compound; symmetry; system; functional; result; experiment
AlB2-type MgB2; -; neutral O interstitial defect, supercell of 24 atoms; LDA; largest displacement magnitude among host-lattice atoms 0.207 angstrom; -
ordered Mg0.5Zn0.5; -; (100) thin film, ~8 Å slab cut parallel to the {11-20} planes of the hexagonal parent structure; AM05; density of states N(E) averaged over approximately EF ± 0.2 eV 0.368 states/eV per atom; -
In3P2As; Cm; -; GFN1-xTB (tight binding); bulk modulus K 63 GPa; -
In3GaSe3S; Cm; -; HSEsol; calculated direct gap Eg,dir 1.154 eV; -
B32 NaTl; -; (001) slab, 11.2-Å-thick slab; PBE+D3(BJ); work function 2.94 eV; -
Sn4Se5S3; Cm; sheet, 1 layer; r²SCAN+D3(BJ)-ATM; cleaving energy 0.24 J/m^2; -
ordered Hf0.5Zr0.5O2; Cmmm; Ti at the Hf position, substitution level 1/4; PBE; "calculated widest band gap in the vicinity of the Fermi level 2.692 eV; calculated occupied-unoccupied gap 2.692 eV"; -
ordered Mg0.5Zn0.5O; R-3m; (11-20) slab, 6.1-Å-thick slab; PBE+D3(BJ); electron affinity χ 3.89 eV; -
Ti8V2C3N3; P3m1; -; PET-OMAD-S (machine-learned potential); average volume per atom 11.2 Å³/atom; -
Li2AgCl3; Immm; (010) slab, 5.2-Å-thick slab; HSE06; calculated direct gap Eg,dir 4.771 eV; -
wurtzite CdTe; P63mc; (11-20) surface, 11.7 Å film; PBE+D3(BJ); electron affinity χ 3.90 eV; CdTe (F-43m): electron affinity = 4.28 eV
B2 NiAl; -; (110) slab, 6.1-Å-thick slab; SevenNet-0 (machine-learned potential); surface energy γ 1.19 J/m^2; -